| compound | space group | case | experiment | theory | remark | ΔEf [eV per atom] |
|---|---|---|---|---|---|---|
| Au3InBiSb | Cmme | 2:2 superlattice | - | SG4 | doubtful: it includes the strain energy of another functional's geometry | -0.03 |
| Sc4SbAsS2 | R-3m | 1:1 superlattice | - | MS2 | doubtful: it includes the strain energy of another functional's geometry | -1.59 |
| BaSrCaSnO | Pmm2 | 2:2 superlattice | - | GGA-PBEsol | - | -1.54 |
| Ru2NiPt8Au | Pmm2 | 1 + 1 superlattice | - | PET-OMat-S (machine-learned potential) | - | 0.07 |
| LaPtCu2 | R3m | - | - | r²SCAN | - | -0.55 |
| Cr2CN | P-6m2 | 1 + 1 superlattice | - | RPA@r2SCAN | - | -0.29 |
| ordered Zr0.5Ti0.5Ni2 | Cmmm | - | - | GGA-PBEsol | - | -0.38 |
| TaWRu4In2 | P-3m1 | 3 + 3 superlattice | - | PET-OMat-S (machine-learned potential) | - | -0.08 |
| WMoRuRh | P4mm | 3 + 3 superlattice | - | PET-OMat-S (machine-learned potential) | - | -0.06 |
| Sn3Ge3S2Se2Te2 | Pmm2 | 1:1 superlattice | - | GGA-PBEsol | - | -0.25 |
| Zr2NbVC2N2 | P2/m | 2:2 superlattice | - | r²SCAN | - | -1.10 |
| V2FeRu | P4/mmm | 1:1 superlattice | - | LDA | doubtful: it includes the strain energy of another functional's geometry | -0.17 |
| Co8FeAg | P2/m | 1:1 superlattice | - | GGA-PBEsol | - | 0.17 |
| Cr2CoB2 | Immm | - | - | RPA@r2SCAN | - | -0.34 |
| YGe2 | P6/mmm | - | - | GGA-PBEsol | - | -0.57 |
| SrO2 | C2/c | - | SrO2 (I4/mmm): formation enthalpy = -633.6 kJ/mol (298 K, Kubaschewski thermochemical tables) | rSCAN | doubtful: it includes the strain energy of another functional's geometry | -2.08 |